DFT results

PET-OMAD-S (machine-learned potential) gives ordered InGa$_2$As$_{0.5}$P$_{1.5}$Bi [C2] a bulk modulus K of 56 GPa.
PET-OMAD-S (machine-learned potential) predicts that ordered TaAs$_{0.5}$P$_{0.5}$ [Pmc2$_1$] has a bulk modulus K of 171 GPa.
PBEsol gives Ca6S5 [C2/m] a bulk modulus K of 52 GPa.
r2SCAN predicts that wurtzite boron phosphide [P6$_3$mc] has a bulk modulus K of 171 GPa. Measurements on BP (zinc blende, F-43m) find a bulk modulus of 173 GPa (elastic measurements).
EAM (force field) gives Cu$_2$Pt$_3$ [P-3m1] a bulk modulus K of 204 GPa.
GFN1-xTB (tight binding) gives Ga$_4$SiO$_4$ [I-4] a bulk modulus K of 58 GPa.
PBEsol gives SrCa$_2$F$_6$ [P-31m] a bulk modulus K of 55 GPa.
PBEsol predicts that TaNb$_5$Te$_6$ [P-62m] has a bulk modulus K of 134 GPa.
HSE06 gives RbBeSb [P-6m2] a bulk modulus K of 32 GPa.
HISS predicts that ordered SrSiAs$_{0.5}$P$_{1.5}$ [C2] has a bulk modulus K of 60 GPa.
PBEsol gives Zn$_2$HfSnO$_6$ [P2$_1$/c] a bulk modulus K of 188 GPa.
PET-OMat-S (machine-learned potential) gives BaCaAuAg [F-43m] a bulk modulus K of 34 GPa.
PBEsol gives CdSrBiAsO$_6$ [R3] a bulk modulus K of 138 GPa.
LDA gives Ge4TeSe3 [R3m] a bulk modulus K of 49 GPa. Measurements on Ge4TeSe3 (alloy, P63mc) find a bulk modulus of 20 GPa (synchrotron powder XRD in a diamond anvil cell).
MACE-MPA-0 (machine-learned potential) gives ZnTa$_2$O$_6$ (zinc tantalate) [P4$_2$/mnm] a bulk modulus K of 182 GPa.
LDA predicts that Li$_4$OI$_2$ [I4/mmm] has a bulk modulus K of 29 GPa.
PET-OMat-S (machine-learned potential) predicts that Y$_2$PdAuAl$_4$ [Amm2] has a bulk modulus K of 93 GPa.
PET-MAD-S 1.6+D3(BJ) (machine-learned potential) gives FrAgCu$_2$TeSe [Cm] (1 + 1 superlattice) (remark: doubtful: it relaxed to a cell whose proportions differ from the given one's by over 8%) a bulk modulus K of 19 GPa.
HSE06 predicts that MgScHf [P3m1] has a bulk modulus K of 63 GPa.
r2SCAN gives NbRuCo$_2$ [P4/mmm] a bulk modulus K of 266 GPa.
PBEsol gives Au$_2$SnSb [R-3m] a bulk modulus K of 91 GPa.
EAM (force field) gives ordered Zr$_{0.5}$Ti$_{0.5}$Ta$_5$ [C2/m] a bulk modulus K of 177 GPa.
MACE-MPA-0 (machine-learned potential) gives Cs$_2$RuO$_2$Cl$_4$ [I4/mmm] a bulk modulus K of 11 GPa.
r2SCAN predicts that Hf$_2$RhNi [P4/mmm] has a bulk modulus K of 174 GPa.
LDA gives SrPb2SnO [P4/mmm] a bulk modulus K of 61 GPa.
PET-OMat-S (machine-learned potential) predicts that Cr$_2$InB$_2$ [Cmmm] has a bulk modulus K of 163 GPa.
PET-OMat-S (machine-learned potential) predicts that V$_2$SiMoC$_4$ [P3m1] has a bulk modulus K of 202 GPa.
GAM predicts that K4Na2AsSb [P-6m2] has a bulk modulus K of 13 GPa.
PBEsol0 predicts that Zn$_2$BN$_2$Cl [C2/c] has a bulk modulus K of 97 GPa.
SevenNet-0 (machine-learned potential) gives K$_2$PtTe$_2$ [Cmc2$_1$] a bulk modulus K of 19 GPa.
HISS predicts that BiSbNb2O8 [Cm] has a bulk modulus K of 85 GPa.
HISS predicts that Al$_2$TaAsO$_8$ [Cmmm] has a bulk modulus K of 258 GPa.